Within PET-MAD-S 1.6 (machine-learned potential), Sc3HfZr2Ni6 [C2/m] (+2% biaxial strain in the (001) plane) is found to have a volume of 16.1 Å³ per atom.
Ga<sub>2</sub>VTa [No. 38] (-0.8% biaxial strain in the (001) plane) was studied in DFT-HSE06, where its volume equals 15.2 Å³ per atom.
As measured, AgTi (P4/mmm) has a volume of 17.17 Å³/atom (diffraction). Within PET-MAD-S 1.6 (machine-learned potential), B11 AgTi [No. 129] is found to have a volume of 17.2 Å³ per atom.
Experimentally, Al0.25Ga0.25In0.5P (alloy, F-43m) has a band gap of 2.25 eV (disordered alloy, at direct-indirect crossover composition). Within DFT-HSE06, In2GaAlP4 [R3m] is found to have a calculated bandgap energy of 1.79 eV.
Within N12, Nb<sub>4</sub>GeSiN<sub>2</sub> [No. 187] is found to have an E<sub>form</sub> of -0.81 eV per atom.
HfIr2Zn [Fm-3m] was studied in DFT-r2SCAN, where its E<sub>form</sub> equals -0.80 eV per atom.
Within AM05, Ir<sub>3</sub>Re [No. 194] is found to have a volume of 14.0 Å³ per atom.
Ga2Se2S [Cm] was studied in Hartree-Fock, where its volume equals 29.4 Å³ per atom.
MoRh2Pt [Cmmm] was studied in DFT-r2SCAN, where its volume equals 14.4 Å³ per atom.
ZnAuCe<sub>2</sub>Si<sub>2</sub> [No. 187] was studied in DFT-HSE06, where its magnetic moment per atom equals 0.49 Bohr magnetons per atom.
Within DFT-r2SCAN, SrTe<sub>2</sub> [No. 15] is found to have a density of 5.107 g/cc, a nearest-neighbor distance averaged over all atoms of 3.027 angstrom, an a-axis lattice constant of 10.74 angstrom, a b-axis lattice constant of 5.103 angstrom, a c of 9.442 angstrom and an angle β between the conventional lattice vectors a and c of 120.5 deg.
Within SevenNet-l3i5 (machine-learned potential), RhNi<sub>3</sub>Ta<sub>2</sub> [No. 166] (remark: without LO-TO splitting) is found to have a highest-frequency Γ mode without LO–TO splitting of 372 cm-1.
Within DFT-PBEsol, AlAg<sub>3</sub> [No. 166] is found to have a volume of 16.4 Å³ per atom.
MnHfF6 [R-3] was studied in DFT-PBEsol (remark: doubtful), where its electron effective mass m* equals 2.04 m₀.
Within DFT-r2SCAN, Be2CdHgS4 [I-4] is found to have a volume of 19.1 Å³ per atom.
Rb<sub>3</sub>TeO<sub>3</sub>F<sub>3</sub> [No. 146] was studied in DFT-r2SCAN, where its softest optical mode frequency at q = 0 (negative if unstable) equals 47.89 cm-1, its average ε<sub>∞</sub> equals 2.391, its long-wavelength refractive index n<sub>∞</sub> averaged over polarisation directions equals 1.546 and its optical anisotropy Δn (n<sub>e</sub> − n<sub>o</sub>) equals -0.013.